Simulation summary

La3Y3InGa2Ge3 in C2, monoclinic | r2SCAN+rVV10+SOC | cell volume per atom 25.9 Å³/atom
TiPdNiGa in F-43m, cubic | HSE12s | cell volume per atom 13.7 Å³/atom
ZrZnPb2 in P4/mmm, tetragonal, 1.5 GPa | r2SCAN | cell volume per atom 22.6 Å³/atom
Cr2Mn3Al in P4/mmm, tetragonal, under biaxial strain of +3% in the (001) plane | MACE-MPA-0 (machine-learned potential) | cell volume per atom 12.3 Å³/atom
rhombohedral perovskite lanthanum gallate, under biaxial strain of +1.2% in the (0001) plane | WC | cell volume per atom 12.0 Å³/atom [observed: unstrained LaGaO3 (R-3c): volume 11.91 Å³/atom (diffraction)]
AuCdI3 in C2/m, monoclinic | PBEsol+D3(BJ) | cell volume per atom 30.9 Å³/atom
MoNiAl2 in Fm-3m, cubic, under biaxial strain of +2% in the (001) plane | r2SCAN | cell volume per atom 13.7 Å³/atom
Zr2CoSi2 in C2/m, monoclinic, uniaxial strain ε = +0.8% along [010] | PET-MAD-S 1.6 (machine-learned potential) | cell volume per atom 16.0 Å³/atom
Rb2LiIrI2Br4 in C2/m, monoclinic | PET-OMAD-S (machine-learned potential) | cell volume per atom 32.2 Å³/atom
NbMo5 in Cmmm, orthorhombic | optB88-vdW | cell volume per atom 16.3 Å³/atom
V4C2AsSe in P-6m2, hexagonal | BEEF-vdW | cell volume per atom 12.2 Å³/atom
Mg2Sc2Ni in I4/mmm, tetragonal, under biaxial strain of +1% in the (001) plane | LDA | cell volume per atom 19.1 Å³/atom
primitive mixed CuAu CZTSe | MACE-MPA-0 (machine-learned potential) | cell volume per atom 23.9 Å³/atom [observed: Cu2ZnSnSe4 (I-42m): volume 22.93 Å³/atom (diffraction)]
TiRuIrIn in F-43m, cubic | PBEsol | cell volume per atom 15.2 Å³/atom
InGaAsP in P-4m2, +1.5% uniaxial strain along [001] | PBEsol | cell volume per atom 24.1 Å³/atom
C54 TiGe2 in Fddd, +1% biaxial strain in the (100) plane | HSE06 | cell volume per atom 15.9 Å³/atom [observed: unstrained TiGe2 (Fddd): volume 15.97 Å³/atom (diffraction)]
Ir2CuAgAl4 in C222, orthorhombic | PBEsol | cell volume per atom 13.8 Å³/atom
PtAlSi in F-43m, cubic | OFR2 | cell volume per atom 16.2 Å³/atom
BaO3 in Aea2, orthorhombic, 2.5 GPa | PBEsol | cell volume per atom 15.6 Å³/atom
Sn3PbSi2 in Imm2, orthorhombic, under biaxial strain of +3.6% in the (100) plane | BEEF-vdW | cell volume per atom 33.8 Å³/atom
In3AlAs3Sb in Pmm2, orthorhombic | PBEsol | cell volume per atom 28.3 Å³/atom
LaCu2Ga3 in P6/mmm, hexagonal, under biaxial strain of -0.8% in the (10-10) plane | PBEsol | cell volume per atom 16.8 Å³/atom
Mg3NSb in Pm-3m | PET-OMAD-S (machine-learned potential) | cell volume per atom 16.3 Å³/atom
Ti3InN in Pm-3m, +2% biaxial strain in the (001) plane | r2SCAN | cell volume per atom 14.7 Å³/atom
AgZnAlTe3 in P1, triclinic | HSE06 | cell volume per atom 30.3 Å³/atom
Na4Zn in I4/mmm, tetragonal | HSE06 | cell volume per atom 32.0 Å³/atom
PbSi3CGe3 in Pmm2, orthorhombic, under biaxial strain of +3.6% in the (100) plane | LDA | cell volume per atom 20.9 Å³/atom
Ir2CuAl4 in R-3m | vdW-DF-C09 | cell volume per atom 14.8 Å³/atom
Pt4Ag in R-3m, rhombohedral | PET-OMat-S (machine-learned potential) | cell volume per atom 15.9 Å³/atom
Na3Ag3SbAs in R3m, rhombohedral | r2SCAN | cell volume per atom 24.6 Å³/atom
In3Ga5P2As6 in R3m, at 3 GPa | r2SCANh+SOC | cell volume per atom 23.1 Å³/atom
ordered Ga0.5Al0.5P in P-4m2, tetragonal, uniaxial strain ε = +3% along [100] | GFN1-xTB (tight binding) | cell volume per atom 22.2 Å³/atom